| Formula | Symmetry | Case | Functional | Remark | Result | expt. |
|---|---|---|---|---|---|---|
| KLaSn₂O₆ | P4/mmm | +0.8% biaxial strain in the (001) plane | PET-OMat-S (machine-learned potential) | - | volume 14.0 Å³/atom | - |
| wurtzite InAs | P6₃mc | - | LDA | - | volume 27.6 Å³/atom | InAs (F-43m): volume = 27.79 Å³/atom (diffraction) |
| Hf3GeO8 | P-4m2 | - | GGA-PBE | - | volume 11.1 Å³/atom | - |
| ordered AlP₀.₈As₀.₂ | I-4 | -2.4% uniaxial strain along [001] | GGA-PBEsol | - | volume 20.8 Å³/atom | - |
| ordered KTa₀.₅Nb₀.₅S₃ | P4/mmm | - | WC | - | volume 22.4 Å³/atom | - |
| ordered PbS₀.₅Se₀.₅ | P4/mmm | - | PET-OMat-S (machine-learned potential) | - | volume 28.6 Å³/atom | - |
| RbNiPO₄ | Pna2₁ | - | PBE+U | - | formation energy -2.30 eV/atom | - |
| Pb₃ZrTi₂O₉ | Pmm2 | +1.5% uniaxial strain along [100] | MACE-MPA-0 (machine-learned potential) | doubtful: it relaxed to a cell whose proportions differ from the given one's by over 8% | volume 14.7 Å³/atom | - |
| Ag₂Ni₃Sn₂ | C2/m | - | rSCAN | - | density of states within about 0.2 eV of the Fermi level 0.568 states/eV per atom | - |
| rock-salt KF | - | at 12 GPa | optB88-vdW | - | electron effective mass 0.49 m_e | - |
| NbSSe | P-6m2 | - | LDA | doubtful: it includes the strain energy of another functional's geometry | formation energy -1.05 eV/atom | - |
| rock-salt ZrN | Fm-3m | +2.4% biaxial strain in the (001) plane, other dimensions held | PBEsol+SOC | - | calculated band gap 0.00 eV | unstrained ZrN (Fm-3m): band gap = 0 eV (a metal, no gap) |
| chalcopyrite CuInSe2 | I-42d | - | PBE0 | - | calculated smallest direct gap 1.336 eV | band gap = 1.04 eV (chalcopyrite) |
| Al₅GaAs₆ | P31m | - | GGA-PBE | - | bulk modulus 66 GPa | - |
| MgAl | P4/mmm | - | GGA-PBEsol | - | density of states within about 0.2 eV of the Fermi level 0.404 states/eV per atom; mean Fermi velocity 11.66 10⁵ m/s; shear modulus (Hill average) 33.19 GPa; Young's modulus (Hill average) 83.55 GPa; elastic constant C11 103.9 GPa; elastic constant C12 27.12 GPa | - |
| alpha-Cr | - | - | MEAM (force field) | - | shear modulus (Hill average) 124.3 GPa; Young's modulus (Hill average) 306.6 GPa; elastic constant C11 344.1 GPa; elastic constant C12 115.1 GPa; elastic constant C44 131.3 GPa; Poisson's ratio (Hill average) 0.233 | shear modulus = 115 GPa (polycrystal, 298 K), Young's modulus = 279 GPa (293 K), C11 = 339.8 GPa (bcc, 298 K), C12 = 67.8 GPa (bcc, single crystal, 298 K), C44 = 100.7 GPa (bcc, 300 K), Poisson's ratio = 0.21 (293 K) |